Calculated properties

## Y8BTe4S3 [R-3m], neutral yttrium vacancy (3-fold site), 32-atom supercell, referenced to the pure elements
PET-OMAD-S (machine-learned potential) results
E_form: 1.93 eV

## chalcopyrite zinc silicon phosphide [I-42d]
r2SCAN meta-GGA results
bulk modulus B: 95 GPa
measured: bulk modulus 97.5 GPa (powder)

## Nb2MoSiGe [Pmc21]
HSE06 hybrid DFT results
calculated energy band gap: 0.00 eV

## AgCuHgSiS4 [I-4], (100) surface, 13.8 Å film
r2SCAN meta-GGA results
average nearest-neighbor distance ⟨dNN⟩: 2.252 Å
vertical distance between the film's topmost and bottommost nuclei: 13.63 Å
shortest interatomic distance d_min: 2.079 Å

## TiSi2 [C2/c], Mo substituting for Si (12-fold site), 1 in 20
SCAN+rVV10 results
remark: doubtful: it includes the strain energy of another functional's geometry
substitutional energy: 1.30 eV

## MgPbS2 [R-3m], (11-20) surface, 7.8 Å film
DFT-LDA results
remark: doubtful: it includes the strain energy of another functional's geometry
surface energy per unit area: 0.71 J m⁻²

## La5AgS8 [I-4], neutral silver antisite on the lanthanum site (site 2 of 2), 28-atom supercell, referenced to the pure elements
SevenNet-l3i5+D3(BJ) (machine-learned potential) results
E_form: 6.16 eV

## Sc3BiTe2 [Immm]
r2SCAN meta-GGA results
calculated energy band gap: 0.00 eV

## trinickel silicide (Ni3Si) [P63/mmc], aluminum dopant on a nickel site, on 1 of 18 sublattice sites
SOGGA11 results
mean density of states in a window of roughly ±0.4 eV centred on EF: 0.650 states/eV per atom

## Mo3RuCN [C2]
DFT (PBEsol) results
mean density of states in a window of roughly ±0.4 eV centred on EF: 0.643 states/eV per atom

## BaLa4FeCu4O13 [P4/m], neutral lanthanum vacancy, 46-atom supercell, referenced to the pure elements
r²SCAN+rVV10 results
remark: doubtful: it includes the strain energy of another functional's geometry
E_form: 10.27 eV

## Cu2HgGeS2Se2 [C2], iodine dopant on a selenium site, on 1 of 8 sublattice sites
HSE06 hybrid DFT results
substitutional energy: 1.40 eV

## SnGe2Se2Te [P3m1]
r2SCAN meta-GGA results
enthalpy of formation: -0.19 eV/atom

## Fe5Si2Ge [I4/mmm]
PBEsol+DMFT results
largest long-lived d-shell local moment in the paramagnetic state: 2.242 μ_B
largest instantaneous d-electron local moment: 2.524 μ_B

## Nb2B3 [Cmcm]
r2SCAN meta-GGA results
mean density of states in a window of roughly ±0.2 eV centred on EF: 0.269 states/eV per atom

## Y3PdZn3Ge2 [P31m], neutral yttrium vacancy, 54-atom supercell, referenced to the pure elements
mBEEF results
remark: doubtful: it includes the strain energy of another functional's geometry
E_form: 3.62 eV

## ilmenite nickel titanate, copper dopant on a nickel site, Cu doping level: 12.5%
r2SCAN meta-GGA results
remark: not the ground state; doubtful
net spin magnetization integrated over the cell: 13 μ_B
maximum spin magnetic moment on a single atom: 1.657 μ_B

## BaHAt [P4/nmm], neutral native barium interstitial, 24-atom supercell
r2SCAN meta-GGA results
net spin magnetization integrated over the cell: 2 μ_B

## Li6CoO4 [P42/nmc], manganese dopant on a lithium site (site 2 of 2), Mn doping level: 8.33%
HSE06 hybrid DFT results
remark: doubtful
maximum spin magnetic moment on a single atom: 3.958 μ_B

## GaAl3BAs5 [R3m], (11-20) surface, 5.8 Å film
PET-OMAD-S+D3(BJ) (machine-learned potential) results
surface energy per unit area: 0.90 J m⁻²

## InGa2Al2P5 [I-4m2]
HSE06 hybrid DFT results
enthalpy of formation: -0.55 eV/atom

## zinc selenide (ZnSe) [P42/mnm], (110) surface plane, 12.1 Å thin film
HSE06 hybrid DFT results
remark: doubtful: the cell's symmetry or starting geometry may have kept it from a lower structure
calculated energy band gap: 0.44 eV
measured: bulk ZnSe (sphalerite, F-43m): band gap 2.58 eV (at Γ)

## MnFe3PtPd, (110) film, ca. 8 Å thick, in the ordered crystal's own setting
vdW-DF2 results
remark: doubtful
mean density of states in a window of roughly ±0.2 eV centred on EF: 1.151 states/eV per atom
spin polarization near EF: -29.27 %
maximum spin magnetic moment on a single atom: 3.115 μ_B

## In2GeTe [I-42d], (110) surface plane, 9.0 Å thin film
HSE06 hybrid DFT results
average nearest-neighbor distance ⟨dNN⟩: 2.694 Å
vertical distance between the film's topmost and bottommost nuclei: 7.803 Å
shortest interatomic distance d_min: 2.605 Å